DFT results

crystal & symmetry & system & expt. & method & remark & result \\
\hline
CaMgMn & Pnma & - & - & DFT-PBE & - & largest on-site spin moment 3.820 μB \\
SnFeGe & Ima2 & spins alternating (100) planes & - & DFT-PBE & - & largest on-site spin moment 0.000 μB \\
lithium niobate-type TiFeO3 & - & - & TiFeO3 (R-3): ordered moment = 4 μB (for Fe, approximate, neutron diffraction) & BLYP & not the ground state & largest on-site spin moment 3.422 μB \\
VCrCl6 & - & two-dimensional crystal, uniaxial ΔL/L0 = +1% along the in-plane direction orthogonal to a shortest lattice vector & - & DFT-r2SCAN & - & largest on-site spin moment 2.952 μB \\
CuCrO2 & C2/m & - & CuCrO2 (R-3m): ordered moment = 2.8 μB (for Cr, give or take 0.2, the largest moment of an elliptical helix, at 5 K, by neutron diffraction, on a single crystal) & DFT-PBEsol & - & largest on-site spin moment 2.617 μB \\
FeMnSbO6 & P42nm & - & - & DFT-r2SCAN & - & largest on-site spin moment 4.120 μB \\
rock-salt NiO & - & - & ordered moment = 1.9 μB (rhombohedrally distorted rocksalt, antiferromagnetic, for Ni, 7.7 K, neutron powder diffraction), Poisson's ratio = 0.28 (single crystal, 298 K), longitudinal speed of sound = 6.6 km/s (293 K), transverse speed of sound = 3.68 km/s (293 K), Debye temperature = 595 K (NaCl structure, calorimetric) & DFT-PBE & not the ground state; doubtful & largest on-site spin moment 1.463 μB; Hill-averaged Poisson ratio 0.364; longitudinal sound velocity vl (polycrystalline) 5.959 km/s; transverse elastic wave velocity in the polycrystal 2.751 km/s; Debye temperature from elastic constants 437.9 K \\
Ba2EuGe2 & P43212 & - & - & PBE+U & - & largest on-site spin moment 6.770 μB \\